DFT results

| formula | symmetry | system | functional | remark | result | observed |
|---|---|---|---|---|---|---|
| spinel CoCr2O4 | Fd-3m | - | PBEsol+DMFT at 600 K, paramagnetic | - | maximum instantaneous local moment along a single axis (DMFT) 3.06 Bohr magnetons; largest long-time local moment (z component, paramagnetic DMFT) 2.9 Bohr magnetons; paramagnetic DFT+DMFT gap 2.4 eV | band gap = 2.5 eV (single crystal, 10 K, optical conductivity onset from reflectivity) |
| TlCd(NO2)3 | R3 | - | r2SCAN meta-GGA | - | ρ 4.93 g/cm3; energy relative to the most stable decomposition products 106 meV/atom; cohesive energy (E_coh) 3.63 eV atom⁻¹ | - |
| Rb3As7 | R-3, No. 148 | - | r2SCAN+rVV10 | - | net spin moment 0.00 μB/atom | - |
| Ga2SnS4 | P3m1 | - | r2SCAN+rVV10 | - | calculated E_gap 0.92 eV | - |
| TlSrFe4O7 | R3m, No. 160 | - | r2SCAN meta-GGA | - | ΔHf -1.73 eV atom⁻¹ | - |
| Rb4CoO2I2 | Immm | - | r2SCAN+rVV10 | - | ρ 3.66 g/cm3; energy relative to the most stable decomposition products 123 meV/atom; cohesive energy (E_coh) 3.28 eV atom⁻¹ | - |
| SbOF | P21/m | - | r2SCAN+rVV10 | - | V/N 17.3 A^3/atom | SbOF (Pnma): volume = 16.62 Å³/atom (diffraction) |
| BeFe2O4 | Fd-3m, No. 227 | - | PBE+U | - | largest site-resolved magnetic moment 3.89 Bohr magnetons; saturation magnetic polarisation Js 0.00 T; energy advantage of parallel spin alignment over the best alternative arrangement -22 meV per magnetic atom | - |
| UReB4 | Cmmm | no spin | r2SCAN meta-GGA | - | ΔHf -0.56 eV atom⁻¹ | - |
| NaAgI2 | P4/nmm, No. 129 | - | r2SCAN meta-GGA | - | net spin moment 0.00 μB/atom | - |
| BeAl2VO6 | Pnma | - | r2SCAN+U | the magnetic order is undecided | largest site-resolved magnetic moment 0.79 Bohr magnetons; saturation magnetic polarisation Js 0.13 T; energy advantage of parallel spin alignment over the best alternative arrangement 0.0 meV per magnetic atom | - |
| Re3PdSi4 | R3, No. 146 | - | r2SCAN meta-GGA | - | ΔHf -0.29 eV atom⁻¹ | - |